Calculated properties

Crystal & Symmetry & System & Method & Remark & Result & measured \\
\hline
Y3SnTe2 & C2/c & I substituting for Te (site 2 of 2), 1 in 12 & optB88-vdW & doubtful: it includes the strain energy of another functional's geometry & substitution energy 0.97 eV & - \\
PbClI & P4/nmm & (100)-oriented surface, film thickness 14.2 Å & mBEEF & doubtful: it includes the strain energy of another functional's geometry & surface energy -0.14 J/m2 & - \\
Sc$_4$PdNi$_2$Zn & R$\bar{3}$m & $\mathrm{Ti_{Sc}}$ center (next to 4 Ni, 1 Pd and 3 Zn), site fraction 1/16 & r²SCAN & - & lattice constant a 4.551 Å; lattice constant c 22.43 Å; mean distance from the doped site to its 8 nearest neighbours 2.627 Å; change in volume per atom -0.744 % & - \\
TiCo$_4$Pt & F$\bar{4}$3m & neutral $\mathrm{Va_{Pt}}$ center, 24-atom host supercell, chemical potentials taken from the elemental phases & LDA & doubtful: it includes the strain energy of another functional's geometry & formation energy 3.50 eV & - \\
TaSi$_2$ & P3$_2$12 & $\mathrm{La_{Ta}}$ center, site fraction 1/9 & rev-vdW-DF2 & - & density of states within about 0.4 eV of the Fermi level 0.291 states/eV per atom & - \\
CaCo2As2 & P4/nmm & (100) surface, 6.1 Å film & optPBE-vdW & doubtful: it includes the strain energy of another functional's geometry & surface energy 0.99 J/m2 & - \\
ScNi$_4$Cu & F$\bar{4}$3m & - & r²SCAN & - & lattice constant a 6.645 Å & - \\
Ta$_4$Pt$_5$Zn & P4/mmm & (101)-oriented surface, film thickness 8.3 Å & r2SCAN+SOC & doubtful: it includes the strain energy of another functional's geometry & surface energy 2.61 J/m2 & - \\
Zr$_4$C$_2$SbS & P$\bar{6}$m2 & (11$\bar{2}$0)-oriented surface, film thickness 8.5 Å & SG4 & - & work function 3.48 eV & - \\
LaYAuZn & P4mm & - & vdW-DF-C09 & doubtful: it includes the strain energy of another functional's geometry & formation energy -0.54 eV/atom & - \\
GeP & R$\bar{3}$m & 2D slab, 1 monolayer & HSE06+D3(BJ) & - & calculated band gap 2.06 eV & bulk GeP (C2/m): band gap 0.9 eV \\
TaNbW$_6$ & Cmmm & neutral $\mathrm{C_{i}}$ center, 32-atom host supercell, chemical potentials taken from the elemental phases & PET-OMat-S (machine-learned potential) & - & formation energy 1.07 eV & - \\
In$_4$GaAlSb$_6$ & C2 & - & MS1 & - & density of states within about 0.4 eV of the Fermi level 0.398 states/eV per atom & - \\
Pb$_5$S$_4$Te & Immm & (100)-oriented surface, film thickness 8.5 Å & HSE & - & ionization energy 4.47 eV & - \\
MgYSc$_2$Zn$_4$ & R$\bar{3}$m & - & r2SCAN+D3(BJ)-ATM+SOC & - & density of states within about 0.4 eV of the Fermi level 0.598 states/eV per atom & - \\
Cd$_5$Hg$_2$Se$_7$ & P1 & - & HSE & - & calculated widest gap near the Fermi level 0.973 eV; calculated gap between filled and empty levels 0.973 eV & - \\
ZnAlPS & R3m & - & GGA-PBEsol & - & hole mass (harmonic mean over directions) 0.358 m_e; shear modulus (Hill average) 40.58 GPa; Young's modulus (Hill average) 104.4 GPa; elastic constant C11 143.3 GPa; elastic constant C12 54.16 GPa & - \\
TiSi2-type RuAl$_2$ & - & $\mathrm{Nb_{Ru}}$ center, site fraction 1/8 & optPBE-vdW & doubtful: it includes the strain energy of another functional's geometry & substitution energy 2.73 eV & - \\
Ba$_5$SeS$_3$Te & Cm & - & TASK & - & calculated band gap 3.28 eV & - \\
Ti$_3$Zn$_2$Ga & P4/mmm & (110)-oriented surface, film thickness 7.9 Å & r²SCAN & - & density of states within about 0.2 eV of the Fermi level 1.145 states/eV per atom & - \\
TiAl2 & Cmmm & Ag substituting for Ti, 12.5% Ag & PBEsol+SOC & - & density of states within about 0.4 eV of the Fermi level 0.483 states/eV per atom & - \\
Rb2Na2Mg3CdBi4 & Fmm2 & - & PET-MAD-S 1.6 (machine-learned potential) & - & bulk modulus 19 GPa & - \\
VCo$_4$Ga$_3$ & I4/mmm & (100)-oriented surface, film thickness 8.0 Å & r²SCAN & doubtful & density of states within about 0.2 eV of the Fermi level 0.450 states/eV per atom; spin polarisation near the Fermi level -2.06 %; largest spin moment on one atom 1.254 μB & - \\
As$_4$S$_3$O & P1 & - & rVV10 & - & mean distance from O to its 2 nearest neighbours 1.889 Å & - \\
PdIn & C2/m & (100)-oriented surface, film thickness 6.6 Å & HISS & doubtful & density of states within about 0.2 eV of the Fermi level 0.268 states/eV per atom & - \\
Hf$_5$TiPdSb & Pmm2 & - & PET-OMat-S (machine-learned potential) & - & transverse speed of sound in a polycrystal 2.097 km/s; elastic Debye temperature 256.0 K & - \\
Y2PtCu4Ga3 & P-4m2 & La substituting for Y, 1 in 8 & GGA-PBEsol & - & substitution energy 0.23 eV & - \\
Ba$_2$MgAl$_2$As$_4$ & C2/m & (010)-oriented surface, film thickness 4.0 Å & MACE-MPA-0 (machine-learned potential) & - & surface energy 0.44 J/m2 & - \\
AgCuAl3 & P-3m1 & (11-20) surface, 8.4 Å film & BLYP & - & density of states within about 0.2 eV of the Fermi level 0.348 states/eV per atom & - \\
Sc$_4$NS & C2/m & - & GGA-PBEsol & - & density of states within about 0.2 eV of the Fermi level 0.579 states/eV per atom; shear modulus (Hill average) 44.73 GPa; Young's modulus (Hill average) 113.7 GPa; Poisson's ratio (Hill average) 0.271; longitudinal speed of sound in a polycrystal 6.371 km/s; transverse speed of sound in a polycrystal 3.573 km/s & - \\
Be$_4$Sn$_4$P$_4$Bi$_3$Sb & P1 & - & r²SCAN & - & volume 24.5 Å³/atom & - \\
Cu$_3$N & Pm$\bar{3}$m & $\mathrm{Ir_{Cu}}$ center, site fraction 1/24 & optB86b-vdW & - & calculated gap between filled and empty levels 0.000 eV & - \\